cubic titanium(IV) carbide, +0.8% equibiaxial strain in (110) by rVV10 => calculated band gap E_g 0.00 eV
CaCuS2 in #123 by r2SCAN meta-GGA => calculated band gap E_g 0.00 eV
Ta3Ni in Pm-3m, on the lattice of Mo3Ni by DFT (PBE) => calculated band gap E_g 0.00 eV
Al2PSb in #115 by PBE+D3 => calculated band gap E_g 0.63 eV
ZnSiN2 in R3m by HSE06@PBE => calculated band gap E_g 2.22 eV
PtAg3 in Pmmm by DFT-LDA => calculated band gap E_g 0.00 eV
CuTiS2 in #164 by DFT (PBEsol) => calculated band gap E_g 0.00 eV
rock salt lead monotelluride in #225 by DFT (PBE) => calculated band gap E_g 0.78 eV [experimental value: band gap = 0.29 eV (powder, diffuse reflectance)]
caesium auride (CsAu) in #221 by PBEsol+D3 => calculated band gap E_g 0.65 eV [experimental value: optical gap = 2.6 eV (CsCl type, 298 K)]
rock-salt MgS in Fm-3m, +3% uniaxial strain along [110], other dimensions held by GW (G₀W₀@PBEsol) => calculated band gap E_g 3.86 eV
CuAu-ordered Ga2AsP by HSE06@PBE => calculated band gap E_g 1.84 eV [experimental value: Ga2AsP (alloy, F-43m): band gap = 2.0 eV (300 K)]
thallium monochloride (TlCl) in #225 by GW (G₀W₀@PBE) => calculated band gap E_g 3.96 eV [experimental value: TlCl (Pm-3m): band gap = 3.2 eV (single crystal, luminescence excitation spectra)]
CaF2 in Fm-3m, +1% uniaxial strain along [001] by GW (G₀W₀@PBE) => calculated band gap E_g 10.63 eV [experimental value: unstrained CaF2 (fluorite, Fm-3m): band gap = 12.0 eV]
B3N2As in I-4m2, -2% uniaxial strain along [100] by r²SCAN+rVV10 => calculated band gap E_g 0.57 eV
VZr2N3 in #139, fixed HfZr2N3 cell by DFT (PBEsol) => calculated band gap E_g 0.00 eV
SrZn2As2 in P-3m1, on the lattice of SrZn2P2 by HSE06@PBE => calculated band gap E_g 1.27 eV
pyrite-type magnesium ditelluride in #205 by HSE06@PBE => calculated band gap E_g 1.68 eV
BeSO4 in I-4 by DFT (PBEsol) => calculated band gap E_g 7.00 eV
PbSb2O6-type SrSb2O6 in P-31m by DFT (PBEsol) => calculated band gap E_g 2.91 eV [experimental value: band gap = 5.0 eV (powder, optical)]
Li2AgPb in #216 by DFT (PBEsol) => calculated band gap E_g 0.00 eV
alpha-germanium(II) telluride by PBE0@PBE => calculated band gap E_g 1.12 eV [experimental value: optical gap = 0.8 eV (crystalline, approximate absorption edge, probably Burstein-shifted above the true gap)]
CdZnS2 in #115 by r2SCAN meta-GGA => calculated band gap E_g 1.92 eV
ilmenite-type magnesium metagermanate in #148, P = 12 GPa by GLLB-SC => calculated band gap E_g 7.37 eV [experimental value: MgGeO3 (Pbca) at ambient pressure: optical gap = 5.68 eV (polycrystal, 295 K, diffuse reflectance)]
B4P3N in #215 by GFN1-xTB (tight binding) => calculated band gap E_g 2.04 eV